Calculated properties

Experimentally, C14H9I (Pnma) at ambient pressure has a volume of 11.48 Å³/atom (293 K, diffraction). According to r2SCAN+D4+SOC, C₁₄H₉I (Pnma, No. 62) (under 3 GPa) has a cell volume per atom of 9.7 Å³/atom.

According to HLE17, NaAlAg2Cl6 (R3) (at 6 GPa) has a conduction-band effective mass of 0.42 mₑ.

According to GFN1-xTB (tight binding), beta-silicon nitride (P6₃/m, No. 176) has a hole conductivity effective mass (directional harmonic mean) of 1.693 mₑ.

According to PET-MAD-S 1.6 (machine-learned potential), YGa₁₂ (Fm-3m, No. 225) has a cell volume per atom of 22.2 Å³/atom.